First-principles data

With LDA (VWN), we obtain for Bi₄Se₃Te₃ (space group P2/m) (remark: doubtful: the gap is so narrow that the bands may be crossed or inverted) a theoretical band gap Eg of 0.1 eV. With PET-MAD-S 1.6 (machine-learned potential), we obtain for WMoZnCdO₈ (space group P2) a largest normal-mode wavenumber at the simulation cell's Brillouin-zone center of 869.6 1/cm and a CdZnW₂O₈–CdZnMo₂O₈ mixing energy (P2 endmembers as reference) of 3.319 meV per atom. With DFT-r2SCAN, we obtain for Fe substituting for Cu in IrCoCu2Al4 (space group Cmm2) (1 in 8) (remark: doubtful: it includes the strain energy of another functional's geometry) an energy of substitution of 0.8 eV. Calculations on In2SnPb (space group I-42d) with rev-vdW-DF2 yield a theoretical band gap Eg of 0.0 eV. With DFT-PBE, we obtain for SnSiO₄ (space group C222₁) a theoretical maximum gap around the Fermi energy of 2.936 eV and a theoretical occupied-unoccupied gap of 2.936 eV. Calculations on ZrHfSiGeO₈ (space group P2) with DFT-PBE yield a Si–neighbour distance averaged over the 6 closest atoms of 1.849 Å and a Ge–neighbour distance averaged over the 6 closest atoms of 1.949 Å. Calculations on Sn₂GeSeTe₂(112̄0) surface (space group P3m1) (4.3 Å thick film) with DFT-PBEsol yield a theoretical smallest valence-to-conduction band gap at the same k-point of 0.863 eV. Calculations on indium at the silicon position in MnP-type platinum monosilicide (x_In = 25%) with LDA (VWN) yield a DOS near EF (about ±0.4 eV) of 0.229 states/eV per atom. Calculations on gold at the platinum position in NiPtSi₂ (space group P4mm) (x_Au = 25%) with r2SCAN+rVV10 yield a DOS near EF (about ±0.4 eV) of 0.310 states/eV per atom. With DFT-PBEsol, we obtain for GeSi₇ (space group R3) a unit-cell parameter a of 9.410 Å and a lattice parameter c of 5.749 Å. Calculations on zinc-blende cadmium monosulfide(110) surface (8.2 Å thick film) with PW91 yield an E_vac − E_VBM of 6.0 eV. In experiments on CdS (phase not stated), the ionisation energy is 6.7 eV (single crystal, (110) face, 1x1 surface). With DFT (LDA), we obtain for SnPbSi4Ge6 (space group Pm) a DOS near EF (about ±0.4 eV) of 0.072 states/eV per atom. Calculations on Bi₂Sb₂S₃Te₃ (space group Cm) with DFT (LDA) yield a volume per atom of 28 Å^3/atom. With DFT-r2SCAN, we obtain for GaInPAs(112̄0) surface (space group P3m1) (6.1 Å thick film) an E_vac − E_VBM of 5.5 eV. With DFT-PBEsol, we obtain for a sheet of RhAsI (space group P3m1) (2 layers) (remark: doubtful) a work function φ of 4.6 eV. Calculations on wurtzite cadmium(II) telluride(112̄0) surface (4.6 Å thick film) with DFT-PBEsol yield an average nearest-neighbor distance ⟨dNN⟩ of 2.728 Å, a film thickness t from the outermost nuclear positions of 2.782 Å and a minimum distance between any two atoms of 2.728 Å. With DFT-r2SCAN, we obtain for tin at the arsenic position in pyrite-type palladium diarsenide (on 1 of 16 sublattice sites) an energy of substitution of 0.6 eV. Calculations on P substituting for S (next to 1 Ca and 3 Cd) in CdHgCa2S4 (space group P3m1) (6.25% P) with DFT-r2SCAN yield a total magnetic moment per cell of 1 μ_B and a largest atomic spin magnetic moment of 0.461 μ_B. With HSE06@PBE, we obtain for barium fluorogermanate(112̄0) surface (space group R3̄m) (3.7 Å thick film) an E_vac − E_VBM of 10.6 eV. Calculations on caesium hexafluorobismuthate(112̄0) surface (space group R3̄) (4.0 Å thick film) with HSE06@PBE yield a theoretical smallest valence-to-conduction band gap at the same k-point of 5.717 eV. Calculations on NiAs-type nickel sulphide with DFT-PBEsol yield a ΔEf of -0.4 eV per atom. Experimentally, it has a formation enthalpy of -92.8 kJ/mol (NiAs type, 298 K). With DFT (LDA), we obtain for bcc elemental lithium a volume per atom of 19 Å^3/atom. In experiments on it, the volume is 21.63 Å³/atom (293 K, diffraction). With PBE+D3(BJ), we obtain for a neutral gallium-on-tellurium antisite defect (site 1 of 2) in Ga₃InTe₂Se₂ (space group P3m1) (calculated in a cell of 32 atoms) (remark: doubtful: the moment doesn't fit the electron count, so bands are partly filled on this k-mesh) a total magnetic moment per cell of 0.556 μ_B and a largest atomic spin magnetic moment of 0.067 μ_B. With DFT-r2SCAN, we obtain for ZnCdTe₂(112̄0) surface (space group R3m) (9.0 Å thick film) an electron affinity χ of 3.6 eV.